We ran DFT-HSE06 on Rb3CrH6 [Fm-3m] and found that its lattice constant a is 8.864 Å, its ρ is 2.999 g/cm3, its nearest-neighbor distance averaged over all atoms is 2.126 Å and its minimum distance between any two atoms is 1.748 Å. When Pt replacing Nb in A15 niobium-three-tin (1 out of 24) is calculated with DFT-r2SCAN, the lattice constant a is 5.291 Å, the average bond length at the dopant site (14 nearest neighbors) is 3.088 Å and the per-atom volume change ΔV/V0 is -0.759 %. We ran DFT-r2SCAN on S substituting for As (site 2 of 2) in In7As2Sb5 [P1] (1 in 4) and found that its lattice constant a is 4.579 Å, its length of lattice vector b is 10.14 Å, its length of lattice vector c is 11.14 Å, its average bond length at the dopant site (4 nearest neighbors) is 2.697 Å and its per-atom volume change ΔV/V0 is 0.311 %. We ran DFT-r2SCAN on Ru replacing Nb in A15 triniobium aluminide [Pm3̄n, #223] (1 out of 24) and found that its lattice constant a is 5.163 Å, its average bond length at the dopant site (14 nearest neighbors) is 2.976 Å and its per-atom volume change ΔV/V0 is -1.147 %. When SrZn3 [C2/m] is calculated with DFT-r2SCAN, the lattice constant a is 9.819 Å, the length of lattice vector b is 5.647 Å and the length of lattice vector c is 9.353 Å. We ran DFT-r2SCAN on As replacing Al in zinc aluminate spinel [Fd3̄m, #227] (1 out of 16) and found that its lattice constant a is 8.127 Å, its average bond length at the dopant site (6 nearest neighbors) is 2.115 Å and its per-atom volume change ΔV/V0 is 1.804 %. When F substituting for O (4-fold site) in Ti3O4 [I4/mmm] (1 in 20) is calculated with DFT-r2SCAN, the lattice constant a is 4.137 Å, the length of lattice vector c is 8.205 Å, the average bond length at the dopant site (4 nearest neighbors) is 2.226 Å and the per-atom volume change ΔV/V0 is 1.180 %. We ran DFT-r2SCAN on Ru replacing W in scheelite-type barium tungsten oxide (1 out of 4) and found that its lattice constant a is 5.628 Å, its length of lattice vector c is 12.73 Å, its average bond length at the dopant site (4 nearest neighbors) is 1.773 Å and its per-atom volume change ΔV/V0 is -0.187 %. We ran DFT-r2SCAN on F replacing O (site 2 of 3) in strontium pyroantimonate weberite (1 out of 28) and found that its lattice constant a is 7.503 Å, its length of lattice vector b is 10.48 Å, its length of lattice vector c is 7.749 Å, its ⟨dNN⟩ at the dopant site is 2.349 Å and its per-atom volume change ΔV/V0 is 1.490 %. When Bi replacing Te (site 3 of 6) in CdHg₃Te₆Zn₂ [Pm, #6] (1 out of 12) is calculated with DFT-r2SCAN, the lattice constant a is 7.920 Å, the length of lattice vector b is 4.473 Å, the length of lattice vector c is 11.21 Å, the average bond length at the dopant site (4 nearest neighbors) is 2.784 Å and the per-atom volume change ΔV/V0 is 0.359 %. When PdSbZr [Pnma, #62] is calculated with DFT-r2SCAN, the lattice constant a is 6.847 Å, the length of lattice vector b is 4.327 Å and the length of lattice vector c is 7.987 Å. In experiments on it, a = 6.814, b = 4.289, c = 7.87 Å (diffraction, on the paper's own axes). We ran DFT-PBEsol on Ge₆SSeTe₄ [Pm, #6] and found that its lattice constant a is 7.313 Å, its length of lattice vector b is 4.065 Å and its length of lattice vector c is 10.01 Å.